When LiZn2GaS4 [I-42m] (-2.4% biaxial strain in the (100) plane, other dimensions held) is calculated with r2SCAN, the strain energy is 10.85 meV/atom and the mean biaxial stress (tension positive) is -3.684 GPa.
When ZrCoGe [Pnma] (-2% uniaxial strain along [010]) is calculated with PET-OMAD-S (machine-learned potential), the strain energy is 2.340 meV/atom and the uniaxial stress (+ tensile, − compressive) is -2.461 GPa.
When wolframite-type InVO₄ [P2/c] (-1% isotropic strain within the (100) plane) is calculated with r2SCAN, the cell length a is 4.790 Å, the b-axis length is 5.579 Å, the c-axis lattice parameter is 4.903 Å, the density is 5.828 g/cm3, the average nearest-neighbor distance is 1.836 Å and the minimum first-shell distance around In is 2.082 Å. In the lab, unstrained InVO4 (phase not stated) shows a density of 4.61 g/cm³ (crystalline phase).
When Ir2PtNi [P4/mmm] is calculated with r2SCAN, the ΔEf is 0.09 eV per atom.
We ran PBEsol on Sc₂Rh₄ZnSn [R3̄m] (remark: without LO-TO splitting) and found that its top zone-centre optical mode is 261 cm⁻¹.
When CdCu₄In [F4̄3m] is calculated with r2SCAN, the ΔEf is -0.01 eV per atom.
We ran PBEsol on Ga₄SbBi₃ [P4̄3m] and found that its ΔEf is 0.01 eV per atom.
When MgZrPd₂ [P6₃/mmc] is calculated with PET-OMAD-S (machine-learned potential), the bulk modulus B0 is 125 GPa.
We ran LDA on δ-WC and found that its bulk modulus B0 is 429 GPa. Experiment gives it a bulk modulus of 384 GPa (WC type).
When Ta₆GaAl [P6̄m2] is calculated with LAK, the electronic density of states near the Fermi level (within about 0.2 eV) is 1.121 states/eV per atom.
When LiSbO₂ [P4/nmm] is calculated with r2SCAN, the calculated minimum vertical band gap is 1.403 eV.
We ran MEAM (force field) on VPt₃ [Pmmn] and found that its atomic volume is 14.5 Å³/atom. As measured, VPt3 (Pm-3m) has a volume of 14.59 Å³/atom (diffraction).
When Co₂Pt₂Cu₃ [C2/m] is calculated with MACE-MPA-0 (machine-learned potential), the GH is 66.33 GPa, the isotropic Young's modulus in the Voigt–Reuss–Hill (VRH) scheme is 176.7 GPa, the isotropic Poisson ratio (VRH) is 0.332, the longitudinal sound speed in the polycrystalline material is 4.553 km/s, the vt (polycrystal) is 2.283 km/s and the Debye temperature (elastic) is 324.0 K.
We ran EV93 on C18H16N2O4 [P-1] (at 4.5 GPa) (remark: doubtful) and found that its effective mass of electrons is 2.88 m0.
We ran SevenNet-l3i5 (machine-learned potential) on ZrHf₄Co [P4/mmm] (+1.2% [001] uniaxial strain) and found that its atomic volume is 20.2 Å³/atom.
When TiNbN₂ [P4/mmm] (+1.6% isotropic strain within the (001) plane) is calculated with PBEsol, the electronic density of states near the Fermi level (within about 0.2 eV) is 0.468 states/eV per atom, the mean carrier speed at the Fermi energy is 7.842 10⁵ m/s and the mean biaxial stress (tension positive) is 11.24 GPa.
We ran LDA on MgBe₃Te₄ [P4̄3m] and found that its calculated bandgap energy is 2.00 eV.
We ran r2SCAN on NaHg2AlS4 [I-42m] and found that its directionally averaged hole effective mass (harmonic mean) is 0.652 m0.
We ran HSE06 on ScPt₆Bi [P4/mmm] and found that its calculated bandgap energy is 0.00 eV.
When SrNbF6 [Fm-3m] is calculated with LDA, the lowest zone-center optical phonon frequency (negative if imaginary) is -25.83 cm⁻¹.
We ran r2SCAN on WO₂ [Fm3̄m] and found that its atomic volume is 9.9 Å³/atom. In experiments on WO2 (P21/c), the volume is 11.09 Å³/atom (diffraction).
When Pt₃Au₇ [Amm2] is calculated with PBEsol, the atomic volume is 16.4 Å³/atom.
When Au₃Ga [Pnma] is calculated with PET-OMat-S (machine-learned potential), the energy difference ΔE with respect to the Immm phase is -10.91 meV/atom.
When In₃Al₃As₂Sb₄ [P3m1] is calculated with r2SCAN, the atomic volume is 30.1 Å³/atom.
When Li₂MnCl₄ [I4̄2m] (magnetic configuration: parallel) is calculated with PBEsol, the maximum atom-resolved spin moment is 4.332 μ_B.
When Ba₂Si₃O₈ [C2/m] is calculated with mTASK, the calculated bandgap energy is 6.24 eV.
We ran r2SCAN+rVV10 on SiBr₄ [C2/c] and found that its effective mass of electrons is 0.71 m0.
When CoCu11 [C2/m] (+4.5% biaxial strain in the (010) plane, other dimensions held) is calculated with HSE06, the electronic density of states near the Fermi level (within about 0.4 eV) is 0.244 states/eV per atom, the spin polarization around the Fermi energy is -4.72 % and the maximum atom-resolved spin moment is 2.030 μ_B.
When Hg₃Zn₂S₂Te₃ [Imm2] is calculated with r2SCAN, the atomic volume is 28.5 Å³/atom.
We ran PBEsol on YbFeIn₅ [P4/mmm] (remark: not the ground state; 4f moments left out) and found that its magnetic moment per atom is 0.21 μB per atom.
We ran r2SCAN on Y₂Ru₃Au [R3̄m] (using the Y₂Ru₃Cu cell parameters) and found that its calculated bandgap energy is 0.00 eV.
We ran PBEsol on Cu₄MnTe₄ [I4̄2m] and found that its electronic density of states near the Fermi level (within about 0.2 eV) is 0.399 states/eV per atom, its spin polarization around the Fermi energy is 42.91 %, its GH is 21.72 GPa, its isotropic Young's modulus in the Voigt–Reuss–Hill (VRH) scheme is 58.38 GPa, its elastic stiffness coefficient c11 is 78.70 GPa and its elastic stiffness coefficient c12 is 52.13 GPa.